DFT results

formula & symmetry & system & functional & remark & result & measured \\
\hline
RuWO5 & Amm2 & +0.75% biaxial strain in the (010) plane & DFT-PBEsol & - & average DOS within approximately ±0.2 eV of the Fermi level 0.263 states/eV per atom; total energy per atom referenced to zero strain 2.158 meV atom⁻¹; average in-plane stress (σ$_{xx}$ + σ$_{yy}$)/2 (tensile > 0) 3.892 GPa & - \\
Cd2MnSeTe2 & Imm2 & -3% biaxial strain in the (001) plane & MACE-MPA-0 (machine-learned potential) & - & cell volume per atom 32.3 Å³/atom & - \\
cubic perovskite potassium metaniobate & - & - & vdW-DF-C09 & doubtful: it includes the strain energy of another functional's geometry & relative total energy (R3m phase taken as zero) 3.42 meV atom⁻¹ & - \\
Na3As & Fm-3m & - & PBE+D3 & without LO-TO splitting & top zone-centre optical mode 181 1/cm & - \\
rhombohedral Mg2AsBr & R-3m & +1% isotropic strain within the (10-10) plane & DFT (LDA) & - & total energy per atom referenced to zero strain 1.436 meV atom⁻¹; average in-plane stress (σ$_{xx}$ + σ$_{yy}$)/2 (tensile > 0) 1.020 GPa & - \\
SnSi4C5 & I-4m2 & +3% biaxial strain in the (100) plane, other dimensions held & DFT (LDA) & - & electron band mass 0.30 mₑ & - \\
Mn3CuZn4 & Cmmm & - & DFT-PBEsol & - & cell volume per atom 12.6 Å³/atom & - \\
NiCe$_{2}$Si$_{3}$ & #187 & +3% axial strain in the [11$\bar{2}$0] direction & DFT-PBEsol & - & total energy per atom referenced to zero strain 6.498 meV atom⁻¹; uniaxial stress (tension positive) 3.991 GPa & - \\
ordered Ge$_{0.125}$Si$_{0.875}$ & #146 & biaxially strained by -0.5% in the (0001) plane & DFT-PBEsol & - & lattice parameter a 9.364 Å; c 5.765 Å; ρ 3.064 g/cm³; mean NN distance 2.352 Å; shortest Si nearest-neighbour distance 2.339 Å; maximum first-shell bond length around silicon 2.418 Å & - \\
V$_{2}$NbTiN$_{4}$ & #156 & biaxially strained by -3% in the (0001) plane & DFT-PBEsol & - & average DOS within approximately ±0.2 eV of the Fermi level 0.466 states/eV per atom; total energy per atom referenced to zero strain 40.26 meV atom⁻¹; average in-plane stress (σ$_{xx}$ + σ$_{yy}$)/2 (tensile > 0) -21.18 GPa & - \\
VTiS$_{2}$Se$_{2}$ & #156 & - & DFT-PBE & doubtful & average DOS within approximately ±0.2 eV of the Fermi level 0.276 states/eV per atom; spin polarization near the Fermi level -33.86 % & - \\
CoLi$_{4}$F$_{7}$ & #216 & - & DFT-r2SCAN & doubtful & average DOS within approximately ±0.4 eV of the Fermi level 0.320 states/eV per atom; spin polarization near the Fermi level -100 % & - \\
rock-salt LaAs & Fm-3m & - & DFT-PBEsol & - & ρ 6.224 g/cm³; mean NN distance 3.055 Å; lattice parameter a 6.111 Å; average nearest-neighbor distance at the 6-coordinate As site 3.055 Å & a = 6.151 Å (diffraction) \\
hcp metallic silver & - & biaxially strained by -3.6% in the (0001) plane & EAM (force field) & - & lowest optical phonon frequency at Γ (imaginary shown as negative) 71.26 1/cm & - \\
Zr$_{5}$HfN$_{6}$ & #187 & - & PET-OMat-S (machine-learned potential) & without LO-TO splitting & top zone-centre optical mode 620 1/cm & - \\
AsGaSe$_{2}$Te & #160 & - & PET-MAD-S 1.6 (machine-learned potential) & doubtful: it includes the strain energy of another functional's geometry & E$_{f}$ -0.18 eV atom⁻¹ & - \\
RbLi2BaSe4 & I4mm & - & DFT-r2SCAN & doubtful: it includes the strain energy of another functional's geometry & E$_{f}$ -1.33 eV atom⁻¹ & - \\
BiGaFe$_{3}$ & #166 & biaxially strained by +1.6% in the (0001) plane & DFT-PBEsol & - & average DOS within approximately ±0.2 eV of the Fermi level 0.646 states/eV per atom; spin polarization near the Fermi level -3.67 %; highest spin magnetic moment among all atomic sites 2.213 μB & - \\
NaMoO3 & R-3c & +0.5% biaxial strain in the (0001) plane & DFT-PBEsol & - & cell volume per atom 11.5 Å³/atom & - \\
SbSe & #225 & - & AM05 & - & average DOS within approximately ±0.2 eV of the Fermi level 0.689 states/eV per atom; ⟨v$_{F}$⟩ 11.48 10⁵ m/s & - \\
Fe$_{2}$BSb & #4 & biaxially strained by +0.75% in the (001) plane & DFT-r2SCAN & - & net magnetization 1.03 μB/atom & - \\
LiTi3Se6 & P-3m1 & +2.4% biaxial strain in the (0001) plane & PBE+D3(BJ) & - & cell volume per atom 20.1 Å³/atom & - \\
zirconium thallium carbide & #194 & biaxially strained by -1.5% in the (11$\bar{2}$0) plane & PET-OMAD-S (machine-learned potential) & - & cell volume per atom 17.6 Å³/atom & - \\
ordered In$_{0.6}$Ga$_{0.4}$ & #12 & - & DFT-PBE & - & ρ 6.732 g/cm³; mean NN distance 3.104 Å; lattice parameter a 16.44 Å; cell parameter along the b axis 4.317 Å; c 3.391 Å; lattice angle β of the conventional cell 97.33 ° & - \\
calcite-type scandium orthoborate & - & - & DFT-PBE & without LO-TO splitting & top zone-centre optical mode 1213 1/cm & - \\
ordered ZnSn$_{0.5}$Si$_{0.5}$O$_{3}$ & #146 & biaxially strained by +1.2% in the (0001) plane & DFT-r2SCAN & - & lattice parameter a 5.122 Å; c 13.60 Å; ρ 6.024 g/cm³; mean NN distance 1.879 Å; shortest Sn nearest-neighbour distance 2.041 Å; maximum first-shell bond length around tin 2.098 Å & - \\
Ti$_{3}$CN$_{2}$ & #164 & (0001) plane strained biaxially by +1.5%, remaining dimensions unchanged & DFT-PBE & - & mean NN distance 2.147 Å; shortest C nearest-neighbour distance 2.152 Å; maximum first-shell bond length around carbon 2.152 Å & - \\
GaScO$_{3}$ & #62 & -0.75% axial strain in the [001] direction & optB88-vdW & - & calculated smallest valence-to-conduction band gap at the same k-point 4.096 eV & - \\
Ti3ReS8 & P-6m2 & on the lattice of Mo3ReS8 & WC & doubtful & average DOS within approximately ±0.4 eV of the Fermi level 0.440 states/eV per atom & - \\
ordered W$_{0.5}$Mo$_{0.5}$STe & #156 & P = 6 GPa & rev-vdW-DF2 & - & cell volume per atom 19.5 Å³/atom & - \\
rock-salt magnesium selenide & - & +1.5% axial strain in the [110] direction & DFT-PBE & - & total energy per atom referenced to zero strain 1.446 meV atom⁻¹; uniaxial stress (tension positive) 1.462 GPa & - \\
Fe$_{8}$Mo$_{3}$Ti & #156 & -0.5% axial strain in the [0001] direction & DFT (LDA) & - & cell volume per atom 11.3 Å³/atom & - \\